{"formula": "B2NP", "sg": "P3m1, no. 156", "case": "+1% uniaxial strain along [1-100], other dimensions held", "xc": "MACE-MPA-0 (machine-learned potential)", "remark": "without LO-TO splitting", "top zone-centre optical mode [cm⁻¹]": 725}
{"formula": "SnTi2Ba3O9", "sg": "Pmm2, no. 25", "xc": "DFT (PBE)", "electron effective mass [m_0]": 1.05}
{"formula": "Al2B2N3As", "sg": "P3m1, no. 156", "case": "on the lattice of Al2B2N3P", "xc": "PBE+D3(BJ)", "calculated energy band gap [eV]": 0.00}
{"formula": "NaAgHgO2", "sg": "I4mm", "case": "at 7.5 GPa", "xc": "r2SCAN meta-GGA", "N(E) within ~0.2 eV of EF [states/eV per atom]": 0.107}
{"formula": "ScFeO3", "sg": "R32, no. 155", "case": "on the lattice of FeGaO3", "xc": "r2SCAN meta-GGA", "magnetic moment per atom [μB/atom]": 0.00}
{"formula": "BiNa2SbO6", "sg": "R3, no. 146", "xc": "MACE-MPA-0 (machine-learned potential)", "bulk modulus [GPa]": 69}
{"formula": "Si3CSn2", "sg": "P3m1, no. 156", "case": "+1.5% biaxial strain in the (0001) plane", "xc": "r2SCAN meta-GGA", "lattice strain perpendicular to the (0001) planes [%]": -0.554}
{"formula": "wurtzite InN", "sg": "P63mc", "case": "+1.5% uniaxial strain along [1-100]", "xc": "DFT-LDA", "average volume per atom [Å3/atom]": 15.4, "experimental value": "unstrained InN (P63mc): volume = 15.39 Å³/atom (diffraction)"}
{"formula": "Tl2Te5", "sg": "I4/m, no. 87", "xc": "DFT (PBE)", "elastic stiffness coefficient c33 [GPa]": 37.55, "elastic stiffness coefficient c44 [GPa]": 5.72, "Voigt-Reuss-Hill Poisson ratio ν_VRH": 0.201, "polycrystalline longitudinal sound velocity [km/s]": 1.917, "aggregate shear-wave velocity VS [km/s]": 1.173, "θD from elastic constants [K]": 114.1}
{"formula": "Ir3PtGe2Si2", "sg": "Amm2, no. 38", "xc": "MACE-MPA-0 (machine-learned potential)", "E_f [eV/atom]": -0.35}
{"formula": "titanium diselenide (TiSe2)", "case": "two-dimensional structure, -2% biaxial strain in its plane", "xc": "DFT (PBEsol)", "WF [eV]": 5.30}
{"formula": "ordered ZnS0.5Se0.5", "sg": "Pmn2_1, no. 31", "case": "+1.6% biaxial strain in the (010) plane, other dimensions held", "xc": "r2SCAN meta-GGA", "E_strained − E_unstrained [meV/atom]": 5.449, "mean in-plane normal stress in the tension-positive convention [GPa]": 2.494}
{"formula": "RuMo", "sg": "P-6m2, no. 187", "case": "+1.2% biaxial strain in the (0001) plane", "xc": "DFT (PBEsol)", "calculated energy band gap [eV]": 0.00, "experimental value": "unstrained Mo0.5Ru0.5 (alloy): band gap = 0 eV (a metal, no gap)"}
{"formula": "Heusler InAu2Tm", "xc": "DFT (PBEsol)", "magnetic moment per atom [μB/atom]": 0.35}
{"formula": "B4Al2N5P", "sg": "P3m1", "xc": "r2SCAN meta-GGA", "remark": "doubtful", "N(E) within ~0.4 eV of EF [states/eV per atom]": 0.063}
{"formula": "CaF2-type nickel disilicide", "case": "-2% uniaxial strain along [111]", "xc": "DFT (PBE)", "average volume per atom [Å3/atom]": 13.3, "experimental value": "unstrained NiSi2 (Fm-3m): volume = 13.17 Å³/atom (diffraction)"}
{"formula": "AlInPAs", "sg": "P3m1, no. 156", "case": "-1.6% biaxial strain in the (0001) plane", "xc": "DFT (PBE)", "E_strained − E_unstrained [meV/atom]": 5.633, "mean in-plane normal stress in the tension-positive convention [GPa]": -2.307}
{"formula": "w-boron nitride", "sg": "P6_3mc, no. 186", "case": "+3% uniaxial strain along [0001]", "xc": "PBE0+D4", "calculated energy band gap [eV]": 7.27, "experimental value": "unstrained BN (adamantine): band gap = 6.5 eV (300 K)"}
{"formula": "ordered Si0.5Sn0.5", "sg": "C222, no. 21", "xc": "r2SCAN meta-GGA", "N(E) within ~0.4 eV of EF [states/eV per atom]": 0.397}
{"formula": "FeCr3Si4", "sg": "R3, no. 146", "xc": "MACE-MPA-0 (machine-learned potential)", "average volume per atom [Å3/atom]": 12.2}
{"formula": "ordered Hf0.25Zr0.75O2", "sg": "Amm2, no. 38", "case": "-0.75% biaxial strain in the (001) plane", "xc": "PET-OMAD-S+D3(BJ) (machine-learned potential)", "E_strained − E_unstrained [meV/atom]": 2.189, "mean in-plane normal stress in the tension-positive convention [GPa]": -4.386}
{"formula": "NbTaK2O6", "sg": "Fm-3m, no. 225", "xc": "DFT (PBEsol)", "remark": "doubtful: it includes the strain energy of another functional's geometry", "E_f [eV/atom]": -2.66}
{"formula": "Sc2GaInN4", "sg": "R3m, no. 160", "case": "-3% biaxial strain in the (0001) plane", "xc": "DFT (PBE)", "lattice strain perpendicular to the (0001) planes [%]": 1.972}
{"formula": "KScSTe", "sg": "Pmm2", "xc": "r2SCAN meta-GGA", "average volume per atom [Å3/atom]": 37.0}